Calculated properties

formula, symmetry, case, measured, functional, remark, result
potassium aluminum phosphide K3AlP2, No. 72, -, -, r2SCAN, doubtful, mean high-frequency relative permittivity 5.253; polarization-averaged long-wavelength refractive index 2.292
ordered KMg0.5Zn0.5As, No. 115, -, -, PBEsol, doubtful, mean high-frequency relative permittivity 9.014; orientation-averaged phonon thermal conductivity at 300 K 2.630 W/(m·K); κ_L perpendicular to c at 300 K 3.353 W/(m·K); c-axis phonon thermal conductivity κ_ph at T = 300 K 1.184 W/(m·K); average κ_L at 300 K (isotopically pure) 2.663 W/(m·K); polarization-averaged long-wavelength refractive index 3.002
AuRb2Cs2IBr2, No. 65, -, -, r2SCAN+D3(BJ), -, mean high-frequency relative permittivity 2.793; polarization-averaged long-wavelength refractive index 1.671
HfO2, P42/nmc, +1.2% biaxial strain in the (100) plane, "unstrained HfO2 (phase not stated): electronic permittivity 4 (from refractive index squared), refractive index 1.95 (infrared)", PBEsol, -, mean high-frequency relative permittivity 5.153; polarization-averaged long-wavelength refractive index 2.270
YKSeS, No. 12, -, -, r2SCAN, -, mean high-frequency relative permittivity 4.624; polarization-averaged long-wavelength refractive index 2.150
ordered ScTa0.5Nb0.5O4, No. 3, -, -, AM05, -, mean high-frequency relative permittivity 5.323; polarization-averaged long-wavelength refractive index 2.307
BeCdSSe, No. 31, -, -, PBEsol, -, mean high-frequency relative permittivity 6.327; polarization-averaged long-wavelength refractive index 2.515
BeMg2CdTe4, Cm, -, -, PBEsol, -, mean high-frequency relative permittivity 6.824; polarization-averaged long-wavelength refractive index 2.612
BiSbO3, No. 33, -, -, r2SCAN+D3(BJ), -, mean high-frequency relative permittivity 4.937; polarization-averaged long-wavelength refractive index 2.222
Ca4MgTe2S3, Imm2, -, -, PBEsol, -, mean high-frequency relative permittivity 6.157; polarization-averaged long-wavelength refractive index 2.481
Ca4AsTe2Cl, I4/mmm, on the lattice of Ca4SbTe2Cl, -, AK13, -, mean high-frequency relative permittivity 4.874; polarization-averaged long-wavelength refractive index 2.208
BiSrBaSbO6, No. 8, -, -, r2SCAN+D4, -, mean high-frequency relative permittivity 4.761; polarization-averaged long-wavelength refractive index 2.182
Mg2GeO4, No. 227, -, "refractive index 1.769 (powder, at 589 nm, grain immersion in white light)", r2SCAN+D3(BJ)-ATM, -, mean high-frequency relative permittivity 3.162; polarization-averaged long-wavelength refractive index 1.778; extraordinary minus ordinary refractive index 0.000
Cu2AlGaO4, P-3m1, 1 + 1 superlattice, -, PBEsol, -, mean high-frequency relative permittivity 5.787; orientation-averaged phonon thermal conductivity at 300 K 35.29 W/(m·K); κ_L perpendicular to c at 300 K 29.80 W/(m·K); average κ_L at 300 K (isotopically pure) 35.84 W/(m·K); polarization-averaged long-wavelength refractive index 2.406
chalcopyrite MgSiP2, No. 122, +0.75% shear strain between [100] and [001], "unstrained MgSiP2 (I-42d): electronic permittivity 7.622 (single crystal, along c, ellipsometry)", PBEsol, doubtful, mean high-frequency relative permittivity 8.890; polarization-averaged long-wavelength refractive index 2.982
monoclinic Cu2SiS3, -, -1.5% biaxial strain in the (001) plane, -, PBEsol, doubtful, mean high-frequency relative permittivity 9.464; polarization-averaged long-wavelength refractive index 3.076
K2TlIn3Br6, C2, -, -, PBEsol, -, mean high-frequency relative permittivity 4.825; polarization-averaged long-wavelength refractive index 2.197
ordered Ta0.25Nb0.75NO, No. 1, -, -, r2SCAN, -, mean high-frequency relative permittivity 9.021; polarization-averaged long-wavelength refractive index 3.004
Cd6S5Se, No. 156, -, -, PBEsol, doubtful, mean high-frequency relative permittivity 6.667; orientation-averaged phonon thermal conductivity at 300 K 7.400 W/(m·K); κ_L perpendicular to c at 300 K 7.966 W/(m·K); c-axis phonon thermal conductivity κ_ph at T = 300 K 6.269 W/(m·K); average κ_L at 300 K (isotopically pure) 7.657 W/(m·K); polarization-averaged long-wavelength refractive index 2.582
Al3GaInScP6, No. 143, -, -, PBEsol, -, mean high-frequency relative permittivity 9.482; polarization-averaged long-wavelength refractive index 3.079; extraordinary minus ordinary refractive index 0.043
rubidium thallium iodide Rb2TlI3, No. 71, -, -, r2SCAN, -, mean high-frequency relative permittivity 3.301; polarization-averaged long-wavelength refractive index 1.817
sodium indium oxide Na5InO4, No. 12, -, -, GAM, doubtful, mean high-frequency relative permittivity 3.438; polarization-averaged long-wavelength refractive index 1.854
Mg2LiNTe, No. 123, -, -, HLE16, -, mean high-frequency relative permittivity 7.141; polarization-averaged long-wavelength refractive index 2.672
alpha-Si3N4, -, +1.5% biaxial strain in the (11-20) plane, "unstrained Si3N4 (amorphous): electronic permittivity 4.2; unstrained Si3N4 (α, P31c): refractive index 2.1 (single crystal)", r2SCAN+D3(BJ), -, mean high-frequency relative permittivity 4.045; polarization-averaged long-wavelength refractive index 2.011
lithium sodium molybdenum sulfide LiNaMoS4, No. 82, -, -, PBEsol, -, mean high-frequency relative permittivity 4.038; polarization-averaged long-wavelength refractive index 2.010
ordered Cd0.25Zn0.75Se0.25Te0.75, No. 38, -, -, PBEsol, doubtful, mean high-frequency relative permittivity 8.810; polarization-averaged long-wavelength refractive index 2.968
2H-SiC, No. 186, +0.8% biaxial strain in the (11-20) plane, "unstrained SiC (2H, P63mc): refractive index 2.6686 (at 500 nm); unstrained SiC (P63mc): electronic permittivity 6.51 (in the basal plane, long-wavelength limit of Cauchy fit to measured indices)", LDA, -, mean high-frequency relative permittivity 7.097; polarization-averaged long-wavelength refractive index 2.664
Ba4P2O, No. 64, +1% biaxial strain in the (001) plane, -, PBEsol, doubtful, mean high-frequency relative permittivity 8.428; polarization-averaged long-wavelength refractive index 2.903
SiO2, No. 1, -, "SiO2 (amorphous): electronic permittivity 2.098 (extrapolated from visible refractive index, refractive index dispersion); SiO2 (quartz, P3121): refractive index 1.553 (at 589.3 nm, 293 K)", N12, -, mean high-frequency relative permittivity 1.986; polarization-averaged long-wavelength refractive index 1.409
LuNaPo2, No. 166, +0.8% uniaxial strain along [11-20], -, PBEsol, doubtful, mean high-frequency relative permittivity 9.482; polarization-averaged long-wavelength refractive index 3.079
magnesium nitride Mg3N2, No. 167, -, "Mg3N2 (Ia-3): refractive index 2.3 (film, at 886 nm, spectroscopic ellipsometry)", HLE16, -, mean high-frequency relative permittivity 5.169; polarization-averaged long-wavelength refractive index 2.273
AcLi2BS4, No. 121, -, -, r2SCAN+D3(BJ)-ATM, -, mean high-frequency relative permittivity 5.274; polarization-averaged long-wavelength refractive index 2.296; extraordinary minus ordinary refractive index 0.044